Calculated properties

[HSE06] tetragonal lead iron tantalate (Pb2FeTaO6) (space group P4/mmm), (001) biaxial strain, ε∥ = +2.4%, ε⊥ = 0 (remark: not the ground state): net magnetic moment μ = 0.50 μ_B/atom
[r2SCAN] Ag2CuAl (space group Pmm2): density of states N(E) averaged over approximately EF ± 0.2 eV = 0.305 states/eV per atom
[MACE-MPA-0 (machine-learned potential)] Pb2SeTe (space group R-3m): V/N = 32.8 A^3/atom
[RPBE] hexagonal Hf2N2S (space group P63/mmc): orientationally averaged effective hole mass (harmonic average) = 0.445 mₑ
[PBE0@PBE] Ge2BiSb3Te8, nanosheet, biaxially strained in plane by +2.25% (remark: doubtful): ionization energy = 5.20 eV
[MACE-MPA-0 (machine-learned potential)] cubic ZrCu2Ag (space group Fm-3m) (remark: without LO-TO splitting): ω_max(Γ) = 168 cm⁻¹
[LDA] rhombohedral Al4As3Sb (space group R3m), at a pressure of 8 GPa: calculated minimum direct band gap = 1.171 eV
[GFN1-xTB (tight binding)] rhombohedral gallium phosphide (GaP) (space group R-3m): V/N = 23.6 A^3/atom; vs measured: GaP (F-43m): volume 20.24 Å³/atom (diffraction)
[revTPSS] Fe2CoNiB4 (space group Pm): density of states N(E) averaged over approximately EF ± 0.4 eV = 0.512 states/eV per atom, spin polarization P close to the Fermi level = -34.02 %, maximum local spin moment = 0.913 μB
[MACE-MPA-0 (machine-learned potential)] Zn4VN4 (space group P-43m) (remark: without LO-TO splitting): ω_max(Γ) = 539 cm⁻¹
[PBE] cubic CuPt7 (space group Fm-3m): density of states N(E) averaged over approximately EF ± 0.2 eV = 1.181 states/eV per atom
[MACE-MPA-0 (machine-learned potential)] rhombohedral In4PAs3 (space group R3m): compression modulus = 56 GPa
[PET-OMat-S (machine-learned potential)] cubic Ba2AgSb (space group Fm-3m): frequency of the lowest Γ-point optical mode (negative values denote imaginary frequencies) = 55.20 cm⁻¹
[revPBE] MgHg3S3Se (space group Pm) (remark: doubtful: the gap is so narrow that the bands may be inverted): average electron effective mass = 0.05 mₑ
[PET-OMAD-S+D3(BJ) (machine-learned potential)] ZnPb3O4 (space group P4mm), +0.5% uniaxial strain along [100]: V/N = 16.8 A^3/atom
[PBE] orthorhombic BiSbSeTe2 (space group Imm2): formation energy = -0.03 eV per atom
[r2SCAN] TaNbVN3 (space group Pm), -2.4% biaxial strain in the (100) plane: density of states N(E) averaged over approximately EF ± 0.4 eV = 0.119 states/eV per atom, E_strained − E_unstrained = 30.37 meV atom⁻¹, half-trace of the in-plane stress tensor (compression negative) = -20.46 GPa
[PET-OMat-S+D3(BJ) (machine-learned potential)] monoclinic AlNbO4 (space group C2/m), +1% uniaxial strain along [100]: E_strained − E_unstrained = 0.829 meV atom⁻¹, uniaxial stress σ (positive in tension) = 2.174 GPa
[r2SCAN0] cubic Sb4Si3O12 (space group I-43d): calculated minimum direct band gap = 6.354 eV
[r2SCAN] monoclinic Ni3Sn2Bi2 (space group C2/m), (001) biaxial strain, ε = +4.5% (remark: doubtful: the cell's symmetry or starting geometry may have kept it from a lower structure): density of states N(E) averaged over approximately EF ± 0.2 eV = 0.491 states/eV per atom, E_strained − E_unstrained = 29.78 meV atom⁻¹, half-trace of the in-plane stress tensor (compression negative) = 5.226 GPa
[PBE] monoclinic Y2HfTiO7 (space group Cm), (010) biaxial strain, ε = -1% (remark: doubtful): average electron effective mass = 7.01 mₑ
[PBEsol] tetragonal CoIn3 (space group P42/mnm), in the RhIn3 lattice: density of states N(E) averaged over approximately EF ± 0.4 eV = 0.544 states/eV per atom
[PBE+D3(BJ)] trigonal In3GaSe4 (space group P3m1): length of lattice vector a = 3.962 Å, lattice constant c = 16.59 Å, calculated density = 5.373 g/cm^3, mean distance to the closest neighbouring atom = 2.615 Å, minimum first-shell distance around In = 2.626 Å, maximum distance from In to its first-shell neighbors = 2.789 Å
[r2SCAN] NaKCl2 (space group P4/mmm): V/N = 27.1 A^3/atom